Mg2TiO4 in Cmmm by r2SCAN → energy of formation -3.08 eV per atom [experiment: Mg2TiO4 (alloy, Fd-3m): formation enthalpy = -2163 kJ/mol, or -3.203 eV/atom (298 K, quoted from thermochemical tables)]
cubic SrNpN3 in Pm-3m by r2SCAN → energy of formation -1.12 eV per atom
rhombohedral Mg2ScNbO6 in R3 by PBEsol → energy of formation -2.99 eV per atom
tetragonal BaCuTeF in P4/nmm by r2SCAN+rVV10 → energy of formation -2.16 eV per atom
triclinic LiWO3(OH) in P-1 by r2SCAN → energy of formation -2.08 eV per atom
YNiP in I41md by r2SCAN → energy of formation -1.33 eV per atom
LaBi2Te2I5 in C2/m by HSE06+D3 → energy of formation -0.87 eV per atom
tetragonal LaAu2Si2 in I4/mmm by r2SCAN → energy of formation -0.69 eV per atom
Na2SO4-V by r2SCAN → energy of formation -1.97 eV per atom [experiment: formation enthalpy = -1384.5 kJ/mol (298 K)]
rhombohedral NaSc4Se5 in R3m by r2SCAN+rVV10 → energy of formation -1.83 eV per atom
YPt5P in P4/mmm by r2SCAN → energy of formation -0.87 eV per atom
cubic Li2PtSn in F-43m by PBEsol → energy of formation -0.65 eV per atom
tetragonal CuPS3 in P4_2/mnm by r2SCAN → energy of formation -0.31 eV per atom
cubic Ba2ScPaO6 in Fm-3m by r2SCAN+rVV10 → energy of formation -3.71 eV per atom
tetragonal Ti4Ag7Zn2Ga3 in P4/mmm by r2SCAN+rVV10 → energy of formation -0.24 eV per atom
orthorhombic LaRhGe in Pnma by r2SCAN → energy of formation -0.95 eV per atom
CaSbS2Br in Pnma by r2SCAN+rVV10 → energy of formation -1.33 eV per atom
hexagonal ZnC2 in P-6m2 by r2SCAN+rVV10 → energy of formation 0.04 eV per atom
LiCoNbSe4 in R3m by r2SCAN → energy of formation -0.83 eV per atom
monoclinic WTeO5 in P2_1 by r2SCAN → energy of formation -1.75 eV per atom
hexagonal CsCdSb in P-6m2 by r2SCAN+rVV10 → energy of formation -0.51 eV per atom
trigonal PtBeSi3 in P3m1 by r2SCAN → energy of formation -0.18 eV per atom
cubic LiAgSe in F-43m by r2SCAN → energy of formation -0.76 eV per atom
orthorhombic Cs3AgTe2 in Cmcm by r2SCAN → energy of formation -0.97 eV per atom